First-principles data

Compound	Space group	System	Method	Remark	Result	experimental value
Cu2CdSiSe2S2	C2	-	the study of doping limits (r²SCAN, against HSE06's band edges)	-	n-type doping limit (E_CBM − E_F) 0.923 eV; p-type doping limit relative to the valence band maximum 0.12 eV	-
ordered Pd3Sb0.0625P0.9375	Cm	non-spin-polarized	r²SCAN	-	formation energy per atom -0.49 eV atom⁻¹	-
Cr3Ni7 (11-1) surface	C2/m	-	r²SCAN	-	surface energy 2.53 J m-2	-
CaCd11Zn4Se16	I-42m	-	r²SCAN+rVV10	-	total magnetic moment per atom 0.00 μB per atom	-
MnSn4Se5	I4	-	r²SCAN	-	maximum magnetic moment on an individual atom 4.39 μB; spontaneous magnetization 0.00 T; E(lowest non-FM order) − E(FM) -13 meV per magnetic atom	-
Bi7ScTi16O44	P1	-	r²SCANh	-	calculated bandgap energy 3.47 eV	-
SnIrO4	Cmmm	-	r²SCAN	-	density ρ 9.04 g/cm3; energy relative to competing phases 94 meV per atom; cohesion energy 4.94 eV atom⁻¹; D(E_F) 0.14 per eV per atom	-
CsCl-type YCu (221) surface	-	-	r²SCAN	-	surface energy 1.26 J m-2	-
GaAl2P3	Cc	-	r²SCAN+rVV10	-	formation energy per atom -0.65 eV atom⁻¹	-
Li2B	Cmcm	-	r²SCAN	-	K_0 42 GPa	-
Cd(IO3)F	P212121	-	HSE06	-	total (electronic + ionic) dielectric constant 9.5	-
orthorhombic PbZrO3	-	neon at an interstitial site	r²SCAN	with the framework broken	binding energy of a single interstitial Ne atom -1.85 eV	-
LuInO3	P6_3cm	-	a fit to the RPA's screening (on r²SCAN's bands)	-	range-separation parameter μ 1.41 Å⁻¹	-
olivine-type BeAl2O4	-	-	HSE06	-	mean atomic volume 8.1 Å^3/atom	volume 8.16 Å³/atom (diffraction)
Sr3Ta4O12	Im-3	species: O2	r²SCAN	-	energy liberated on incorporation of O2 9.08 eV per molecule; O2 mass uptake (step 1) 1.4 %	-
CaAg3In2	C2/m	-	r²SCAN	-	density ρ 7.47 g/cm3; energy relative to competing phases 34 meV per atom; cohesion energy 2.84 eV atom⁻¹; D(E_F) 0.35 per eV per atom	-